Compound	Symmetry	Case	Theory	Remark	Formation energy [eV atom⁻¹]	experiment
orthorhombic Ga2AgCo	Amm2	-	DFT-LDA	doubtful: it includes the strain energy of another functional's geometry	0.07	-
rhombohedral GaInSbAs	R3m	-	AM05	-	-0.16	-
trigonal AlWCr2N4	P3m1	-	PW91	doubtful: it includes the strain energy of another functional's geometry	-0.74	-
kappa-AlFe3C	Pm-3m	-	PET-OMat-S (machine-learned potential)	-	-0.20	-
CrB-type YSi	Cmcm	-	DFT (PBE)	doubtful: it includes the strain energy of another functional's geometry	-0.86	formation enthalpy -135 kJ/mol (298 K)
Sr2TaSnO6	P4/mmm	-	DFT (PBE)	doubtful: it includes the strain energy of another functional's geometry	-2.58	-
monoclinic Ge2HfN4	Pm	-	PET-OMat-S (machine-learned potential)	-	-0.51	-
cubic AlCu2Ag	F-43m	-	RPBE	doubtful: it includes the strain energy of another functional's geometry	-0.02	-
monoclinic Ge3Sn	Cm	-	PET-OMat-S (machine-learned potential)	-	0.03	-
tetragonal NbRhBa3O7	I4mm	-	WC	doubtful: it includes the strain energy of another functional's geometry	-2.61	-
orthorhombic GaAgSSe	I2_12_12_1	-	DFT (PBE)	-	-0.48	-
trigonal Al2AsSb	P3m1	-	DFT (PBEsol)	-	-0.23	-
ilmenite-type MnSnO3	R-3	-	DFT (PBEsol)	-	-1.58	-
trigonal V2Nb8Ge7	P-31m	-	DFT (PBE)	-	-0.44	-
PdNiAuZn	F-43m	-	PET-OMat-S (machine-learned potential)	-	-0.21	-
In4Ga3Sb7	R3m	R3m order with 43% unlike pairs	PET-OMAD-S (machine-learned potential)	-	-0.08	-
trigonal Hg4SSe2Te	P3m1	-	PBE+D3(BJ)	-	-0.12	-
tetragonal Ni4PtMn5	P4/mmm	-	DFT (PBEsol)	-	0.00	-
rhombohedral Ti4HfN5	R-3m	-	DFT (PBE)	-	-1.68	-
trigonal Na2SO	P31m	-	PBE+D3(BJ)	doubtful: it includes the strain energy of another functional's geometry	-1.11	-
NbMo2GeSi5	Cm	-	MACE-MPA-0 (machine-learned potential)	-	-0.43	-
hexagonal Sb3NTe3	P-62m	-	PET-OMat-S (machine-learned potential)	-	0.13	-
monoclinic SnCaF4	P2_1	-	DFT (PBE)	-	-3.02	-
Sr2GaVO6	Fm-3m	-	DFT (PBEsol)	-	-2.66	-
CsSrI3	Pm-3m	-	DFT (PBEsol)	-	-1.81	-
monoclinic CdBa3F8	Pm	-	DFT (PBEsol)	-	-3.39	-
TlSe-type InTlS2	I4/mcm	-	r2SCAN meta-GGA	-	-0.70	-
tetragonal In2AgPdBa	I4mm	-	LAK	doubtful: it includes the strain energy of another functional's geometry	-0.37	-
monoclinic PtSnS2Se2	P2/m	-	SevenNet-0 (machine-learned potential)	doubtful: it includes the strain energy of another functional's geometry	-0.34	-
PbSiP2	P3m1	-	PET-OMAD-S+D3(BJ) (machine-learned potential)	-	0.11	-
t-HfO2	-	-	r2SCAN meta-GGA	doubtful: it includes the strain energy of another functional's geometry	-3.88	HfO2 (P21/c): formation enthalpy -1145 kJ/mol (298 K, Barin thermochemical tables)
InAl2BP4	R3m	-	DFT-LDA	-	-0.21	-